Simulation summary

Calculations on MnFe2Co (P2/m) (under biaxial strain of -2% in the (001) plane) with PET-OMat-S (machine-learned potential) yield an atomic volume of 11.0 A^3/atom.

With GFN1-xTB (tight binding), we obtain for ordered Ga0.5Al0.5P (R3m) an atomic volume of 21.9 A^3/atom.

With rigid-ion Morse (force field), we obtain for cassiterite (stannic oxide) (under biaxial strain of +3% in the (001) plane) an atomic volume of 12.5 A^3/atom. In experiments on unstrained SnO2 (P42/mnm), the volume is 11.92 Å³/atom (diffraction).

With SevenNet-l3i5 (machine-learned potential), we obtain for GeHfO4 (Cmmm) (-2.4% strain applied along the [001] axis) an atomic volume of 11.1 A^3/atom. In experiments on unstrained GeHfO4 (I41/a), the volume is 10.34 Å³/atom (diffraction).

With MACE-MPA-0 (machine-learned potential), we obtain for barium hexafluorogermanate (R-3m) (under biaxial strain of +2.4% in the (0001) plane) an atomic volume of 15.2 A^3/atom. In experiments on unstrained BaGeF6 (R-3m), the volume is 13.63 Å³/atom (diffraction).

With MACE-MPA-0 (machine-learned potential), we obtain for TiVO4 (P21/c) an atomic volume of 10.6 A^3/atom.

Calculations on WC-type MoN (P-6m2) (-3% biaxial strain in the (10-10) plane) with SevenNet-0 (machine-learned potential) yield an atomic volume of 10.0 A^3/atom. As measured, unstrained MoN (P63mc) has a volume of 10.01 Å³/atom (diffraction).

Calculations on TlRbNiF4 (I4mm) with PBEsol yield an atomic volume of 16.2 A^3/atom.

With BLYP, we obtain for cubic perovskite SrNbO3 (under biaxial strain of -2.25% in the (110) plane) an atomic volume of 13.5 A^3/atom. In experiments on unstrained SrNbO3 (Pnma), the volume is 13.07 Å³/atom (diffraction).

Calculations on CdMg5S6 (Cmm2) with rev-vdW-DF2 yield an atomic volume of 20.4 A^3/atom.

Calculations on elpasolite CLLC with PBE yield an atomic volume of 31.9 A^3/atom.

With PBE, we obtain for ErTb2CoGe2 (Pnma) an atomic volume of 22.2 A^3/atom.

Calculations on LuMnSi (Pnma) with PBE yield an atomic volume of 17.4 A^3/atom. Experiment gives LuMnSi (Pnma) a volume of 17.65 Å³/atom (diffraction).

Calculations on BaCaTi2O6 (P4/mmm) (at 12 GPa) with rigid-ion Morse (force field) yield an atomic volume of 11.4 A^3/atom.

Calculations on ordered MnSe0.5Te0.5 (R-3m) with PET-OMat-S (machine-learned potential) yield an atomic volume of 21.6 A^3/atom.

Calculations on InAlO3 (R-3c) with vdW-DF-cx yield an atomic volume of 10.1 A^3/atom.

With PET-OMAD-S (machine-learned potential), we obtain for MoWO5 (I4mm) (external pressure of 20 GPa) an atomic volume of 13.1 A^3/atom.

With PBE, we obtain for CCoTS (Fmm2) (+2% strain applied along the [001] axis) an atomic volume of 20.2 A^3/atom. Measurements on unstrained Cu2CoSnS4 (I-42m) find a volume of 19.63 Å³/atom (diffraction).

Calculations on silver chromium disulfide (R3m) with MACE-MPA-0 (machine-learned potential) yield an atomic volume of 18.8 A^3/atom. As measured, it has a volume of 18.11 Å³/atom (diffraction).

Calculations on BaCoSO (Cmcm) (AFM, alternating (100) planes) with PBEsol yield an atomic volume of 18.3 A^3/atom.

With PBEsol, we obtain for SrSnO3 (Imma) an atomic volume of 13.3 A^3/atom. Experiment gives SrSnO3 (Pnma) a volume of 13.07 Å³/atom (diffraction).

Calculations on HfVS4 (C2/m) (spins ferromagnetic) with PBE+D3(BJ) yield an atomic volume of 19.0 A^3/atom.

Calculations on HfTi4C2N3 (R3m) (under biaxial strain of -1% in the (0001) plane) with PBEsol yield an atomic volume of 9.9 A^3/atom.

Calculations on SrPbTi2O6 (I4mm) with SevenNet-0 (machine-learned potential) yield an atomic volume of 13.0 A^3/atom.

With RPBE, we obtain for 2H-SiC (P63mc) an atomic volume of 10.7 A^3/atom. Measurements on it find a volume of 10.34 Å³/atom (diffraction).

With PET-OMat-S (machine-learned potential), we obtain for Na2Pd3Ni3Ge4 (P6/mmm) (+0.5% strain applied along the [0001] axis) an atomic volume of 16.6 A^3/atom.

Calculations on GaBNP (P3m1) (external pressure of 6 GPa) with r2SCAN+rVV10 yield an atomic volume of 12.0 A^3/atom.

With GFN1-xTB (tight binding), we obtain for ordered In0.5Ga0.5P (P3m1) (under biaxial strain of +0.8% in the (0001) plane) an atomic volume of 24.4 A^3/atom.

Calculations on ordered Cd0.5Zn0.5S (P3m1) with PET-MAD-S 1.6 (machine-learned potential) yield an atomic volume of 22.4 A^3/atom.

With PET-OMat-S (machine-learned potential), we obtain for Na2CoMnO4 (I-4m2) an atomic volume of 10.9 A^3/atom.

With r2SCAN+D3(BJ), we obtain for In5Ga3Se5S3 (Pm) (under biaxial strain of +3% in the (001) plane) an atomic volume of 27.5 A^3/atom.

With PBEsol+D3(BJ)-ATM, we obtain for Ti2CS2 (I4/mmm) (external pressure of 6 GPa) an atomic volume of 14.4 A^3/atom.